DFT results

Formula; Symmetry; System; expt.; Method; Remark; Result
Os4AlSi3; P4/mmm; (110) slab; -; PBEsol; -; work function 5.13 eV
L12 Mg3Sn; -; -; -; r²SCAN; -; "ratio of the second-greatest to the greatest of the three principal plasma energies 1; share of sunlight that a flat surface absorbs 29 %; transmittance of daylight through a film 10 nm thick 9 %; plasmonic quality −ε1/ε2 at 800 nm 0.51; reflectance at 800 nm 67 %; contrast of the reflectance between polarisations at 800 nm 0 points"
Hf4C3F2; P-3m1; -; -; r²SCAN+D4; -; net moment 0.00 μB/atom
SnMo4Tc2Se8; P-1; -; -; r²SCAN+rVV10; -; bulk modulus 74 GPa
Co4Be17Al3; P-4m2; -; -; r²SCAN; -; volume 8.6 Å³/atom
La4O4S3; Amm2; -; -; r²SCAN; -; calculated band gap 2.67 eV
mercury(II) metavanadate (HgV2O6); Pbcn; -; HgV2O6 (Pbca): volume = 11.69 Å³/atom (293 K, diffraction); r²SCAN+U; -; volume 11.4 Å³/atom
Fe5Ge6Te6; P-3m1; -; -; r²SCAN; -; energy of formation -0.02 eV/atom
germanium disulphide (GeS2); P42/nmc; -; -; r²SCAN+rVV10; without LO-TO splitting; top optical phonon 463 cm-1
Sc3As2S; Immm; -; -; r²SCAN+rVV10; -; "shear modulus 68 GPa; Young's modulus 166 GPa"
Lu4Zr3O12; P-1; -; -; r²SCAN; -; "electronic permittivity 4.29; lowest optical vibration at Γ 99 cm⁻¹; highest vibration at Γ, with the longitudinal shift 724 cm⁻¹; mean frequency of the polar vibrations 196 cm⁻¹; least principal static permittivity 18.0"
LaBi2; C2/m; -; -; linear response in r²SCAN; -; electron-phonon coupling λ in r2SCAN 0.47